Q: What does DFT-PBEsol give for Re3O4 (rhenium oxide) (R-3m, rhombohedral) (at 9 GPa)?
A: The relative volume change is -2.547 %.

Q: What does DFT-r2SCAN give for Ni3Co3P2As4 (Cm, monoclinic) (-0.8% biaxial strain in the (010) plane)?
A: The DOS within ~0.4 eV of EF is 0.416 states/eV per atom.

Task: estimate the PBE+D3(BJ) result for VAsBr (P3m1) (+1% uniaxial strain along [1-100]).
Answer: a-axis lattice constant 3.357 Å, unit cell dimension c 6.018 Å, density 5.847 g/cc, average nearest-neighbor distance 2.498 Å, d_min(As–first shell) 2.470 Å and largest As–ligand distance in the first coordination shell 2.478 Å

Task: estimate the SevenNet-0 (machine-learned potential) result for B2 AlCo (+3% uniaxial strain along [111]).
Answer: lowest zone-center optical phonon frequency (negative if imaginary) 209.8 cm⁻¹

Task: estimate the DFT (LDA) result for KNa3Ga6 (I4mm) (+3% biaxial strain in the (001) plane).
Answer: a-axis lattice constant 6.040 Å, unit cell dimension c 13.17 Å, density 3.639 g/cc, average nearest-neighbor distance 2.767 Å, d_min(Ga–first shell) 2.465 Å and largest Ga–ligand distance in the first coordination shell 3.309 Å

Task: estimate the DFT-PBEsol result for ZrSiO4 (F222, orthorhombic).
Answer: formation energy -2.91 eV atom⁻¹
As measured, ZrSiO4 (phase not stated) has a formation enthalpy of -2023.8 kJ/mol, or -3.4959 eV/atom (298 K).

Q: What does DFT-PBE give for Al3As2Sb (C222, orthorhombic)?
A: The density is 3.804 g/cc, the average nearest-neighbor distance is 2.528 Å, the a-axis lattice constant is 5.901 Å, the b lattice parameter is 17.67 Å and the unit cell dimension c is 5.903 Å.

Q: What does AM05 give for CoWP (cobalt tungsten phosphide) (Pnma, orthorhombic) (+0.5% uniaxial strain along [010])?
A: The DOS within ~0.4 eV of EF is 0.604 states/eV per atom.

Q: What does DFT-PBEsol give for A-type Y2O3 (P-3m1) (+2% biaxial strain in the (10-10) plane) (remark: without LO-TO splitting)?
A: The top zone-centre optical mode is 508 cm⁻¹.
Experimentally, unstrained Y2O3 (Ia-3) has a highest zone-centre phonon of 592 cm⁻¹ (powder, Raman).

Task: estimate the DFT-PBE result for β-FeB (-1.2% biaxial strain in the (100) plane).
Answer: total magnetic moment per atom 0.58 μ_B/atom
Experimentally, unstrained FeB (Pnma) has a saturation moment per atom of 0.56 μB (extrapolated to 0 K).

Task: estimate the revPBE result for wurtzite ZnO (P63mc).
Answer: V/N 12.7 Å3/atom
Measurements on it find a volume of 11.90 Å³/atom (293 K, diffraction).

Task: estimate the DFT-PBE result for Mg3HgO4 (Cmmm).
Answer: density 6.304 g/cc, average nearest-neighbor distance 2.163 Å, a-axis lattice constant 6.365 Å, b lattice parameter 8.903 Å, unit cell dimension c 3.138 Å and avg. NN distance at the Hg site (6 neighbors) 2.374 Å

Q: What does DFT-HSE06 give for AuCuO (gold copper oxide) (Cmme, orthorhombic) (at 1.5 GPa)?
A: The calculated energy gap is 1.39 eV.

Q: What does PET-OMAD-S (machine-learned potential) give for InGa3Al2N6 (P3m1) (remark: without LO-TO splitting)?
A: The top zone-centre optical mode is 771 cm⁻¹.

Task: estimate the PBE+D3(BJ) result for AlBN2 (P-6m2, hexagonal) (at 2 GPa).
Answer: effective mass of electrons 0.62 m_e

Q: What does PET-OMAD-S+D3(BJ) (machine-learned potential) give for WMoS4 (tungsten molybdenum sulfide) (P-6m2, hexagonal)?
A: The lowest zone-center optical phonon frequency (negative if imaginary) is 37.34 cm⁻¹.

Q: What does DFT-PBEsol give for BiInGa2O6 (R3) (+2.4% shear strain between [1-100] and [0001]) (remark: doubtful)?
A: The hole effective mass (harmonic mean over directions) is 2.134 m_e.

Task: estimate the optB88-vdW result for SrBaHf2O6 (strontium barium hafnium oxide) (P4/mmm, tetragonal) (+0.8% biaxial strain in the (110) plane).
Answer: calculated energy gap 3.52 eV

Task: estimate the DFT-PBEsol result for GeSiO4 (P63, hexagonal).
Answer: effective mass of electrons 0.55 m_e

Q: What does HSE06@PBE give for a sheet of LaYGeI2 (+0.75% biaxial strain in its plane)?
A: The calculated energy gap is 0.80 eV.

Task: estimate the DFT (LDA) result for monoclinic In2Ge2O7.
Answer: formation energy -1.84 eV atom⁻¹

Task: estimate the PBE+D3(BJ) result for MgSiN2 (R3m) (on the lattice of MgGeN2).
Answer: Hill-averaged shear modulus GH 63.83 GPa, Young's modulus (Voigt–Reuss–Hill average) 154.6 GPa, c11 187.9 GPa, c12 62.10 GPa and c13 16.80 GPa
When unstrained MgSiN2 (Pna21) is measured, the shear modulus is 113 GPa (powder) and the Young's modulus is 281 GPa (powder).

Task: estimate the DFT-r2SCAN result for CdZnO2 (cadmium zinc oxide) (R-3m, rhombohedral) (at 12 GPa).
Answer: calculated energy gap 0.79 eV

Task: estimate the DFT-PBEsol result for SnHf2GeO8 (Cmmm, orthorhombic) (+0.75% biaxial strain in the (010) plane).
Answer: effective mass of electrons 0.32 m_e

Q: What does PBE+D3(BJ) give for W2SSe3 (Pmn21) (-0.75% biaxial strain in the (001) plane)?
A: The hole effective mass (harmonic mean over directions) is 0.828 m_e, the elastic strain energy is 1.785 meV per atom and the average in-plane normal stress (+ tensile, − compressive) is -1.913 GPa.

Q: What does DFT (LDA) give for CrCuNI (R3m, rhombohedral) (at 2 GPa) (remark: not the ground state)?
A: The total magnetic moment per atom is 0.79 μ_B/atom.

Task: estimate the SevenNet-0 (machine-learned potential) result for SrPbTi2O6 (I-42m) (+1.5% biaxial strain in the (110) plane).
Answer: elastic strain energy -4.725 meV per atom and average in-plane normal stress (+ tensile, − compressive) 0.926 GPa

Q: What does vdW-DF-cx give for wurtzite GaN (started as wurtzite) (remark: doubtful: it includes the strain energy of another functional's geometry)?
A: The formation energy is -0.74 eV atom⁻¹.
When it is measured, the formation enthalpy is -160 kJ/mol (298 K, thermochemical tables).

Task: estimate the DFT-r2SCAN result for intermetallic ScCu2 (I4/mmm, tetragonal).
Answer: formation energy -0.25 eV atom⁻¹

Q: What does DFT-PBE give for zinc-blende ZnTe (-1% biaxial strain in the (110) plane) (remark: doubtful)?
A: The mean high-frequency relative permittivity is 9.060.
In experiments on unstrained ZnTe (cubic, F-43m), the electronic permittivity is 7.3 (300 K).

Task: estimate the MACE-MPA-0+D3(BJ) (machine-learned potential) result for Ga8Se7S (Cm, monoclinic).
Answer: formation energy -0.62 eV atom⁻¹

Q: What does rVV10 give for TiMnO4 (titanium manganese oxide) (Cmmm, orthorhombic)?
A: The total magnetic moment per atom is 0.50 μ_B/atom.